ScSb3Te6 (#166), temperature: 900, carriers: electrons, doping: 19 | AMSET, without screening, in r2SCAN with spin-orbit coupling | mobility of electrons at 900 K by AMSET: 10 cm²/(V s) | Seebeck coefficient with 10¹⁹ electrons per cm³ at 900 K by AMSET: -471 μV/K | peak power factor with electrons at 900 K by AMSET: 16.5 μW/(cm K²)
CaZn2N2 (P-3m1) | HSE06 | calculated least direct gap: 1.87 eV | density: 5.36 g/cm³ | energy above competing phases: -51 meV/atom [experiment: band gap = 1.8 eV (trigonal P-3m1, powder, 300 K, diffuse reflectance)]
CoTa4C2 (#194) | r²SCAN | net magnetic moment: 0.00 μB per atom
TaZr3C2N2 (#166) | r²SCAN | net magnetic moment: 0.00 μB per atom
ZnMgTeSe (#29), temperature: 900, bands: hse06, carriers: electrons, doping: 19 | phonons at Γ and the response to a field (r2SCAN) | static permittivity, as AMSET was given it: 8.4 | polar phonon's effective energy: 32 meV
NiNaIO6 (#149), temperature: 300, grain: 20, mass of: Na, mass: 85.5 | Boltzmann equation in r2SCAN, with Na's mass set to 85.5 | mean lattice thermal conductivity at 300 K by the Boltzmann equation in r2SCAN, with one element's mass changed: 8.12 W/(m K) | lattice thermal conductivity in its best direction at 300 K by the Boltzmann equation in r2SCAN, with one element's mass changed: 11.33 W/(m K) | lattice thermal conductivity in its worst direction at 300 K by the Boltzmann equation in r2SCAN, with one element's mass changed: 1.71 W/(m K) | ratio of the best direction's lattice thermal conductivity to the worst's at 300 K by the Boltzmann equation in r2SCAN, with one element's mass changed: 6.64 | mean lattice thermal conductivity with one isotope of each element at 300 K by the Boltzmann equation in r2SCAN, with one element's mass changed: 8.23 W/(m K) | mean width of the phonons, as a share of their frequency, at 300 K by the Boltzmann equation in r2SCAN, with one element's mass changed: 0.85 %
Zr3O (#167) | r²SCAN | shear modulus: 65 GPa | Young's modulus: 168 GPa
Ga7Li2 (#8) | Boltzmann equation in the hybrid HSE06 | mean width of the phonons, as a share of their frequency, at 300 K by the Boltzmann equation in HSE06: 15.67 %
CsNO3 (Pmmn) | Boltzmann equation in r2SCAN | mean width of the phonons, as a share of their frequency, at 300 K by the Boltzmann equation in r2SCAN: 54.22 %
PbTaSe2 (P-6m2) | r²SCAN | lowest plasma frequency of any direction: 2.33 eV | highest plasma frequency of any direction: 4.67 eV | plasma frequency along a: 4.67 eV | plasma frequency along b: 4.67 eV | plasma frequency along c: 2.33 eV | root-mean-square Fermi velocity: 6.31 10⁵ m/s
Al2ZnO4 spinel (#227) | Boltzmann equation in r2SCAN | share of the lattice thermal conductivity that is tunnelling between modes at 300 K by the Boltzmann equation in r2SCAN: 3.32 % | ratio of the best direction's lattice thermal conductivity to the worst's at 300 K by the Boltzmann equation in r2SCAN: 1.00 | lattice thermal conductivity in its worst direction at 300 K by the Boltzmann equation in r2SCAN: 29.19 W/(m K) | mean width of the phonons, as a share of their frequency, in r2SCAN at 300 K: 0.8 % | mean lattice thermal conductivity in r2SCAN at 300 K: 29.19 W/(m K) [experiment: thermal conductivity = 27.3 W/(m K) (ceramic, 97.0% dense, xenon flash)]
Zr3SbN (#63) | r²SCAN | volume: 18.2 Å³ per atom
Cu10MgCa (#47) | r²SCAN | width of the hyperbolic range of photon energy: 0.00 eV | chroma C*: 7 | lightness L*: 85.4 | redness a*: 3 | yellowness b*: 7 | least plasma energy over polarisations: 5.20 eV
SbTeSe3 (113) surface (#11) | r2SCAN+rVV10 | work function: 5.00 eV
NbTaO4 (#88), temperature: 300 | r²SCAN | share of the heat-carrying phonons' scattering that is by four-phonon collisions at 300 K by the Boltzmann equation in r2SCAN: 7.4 % | free path beyond which half of the heat is carried at 300 K by the Boltzmann equation in r2SCAN: 16.3 nm
Hg6LuCa (#187) | Ziman's formula (on r2SCAN's electron-phonon coupling, with PBEsol's spin-orbit correction) | rise of the phonon-limited resistivity with temperature at 300 K: 0.337 % per K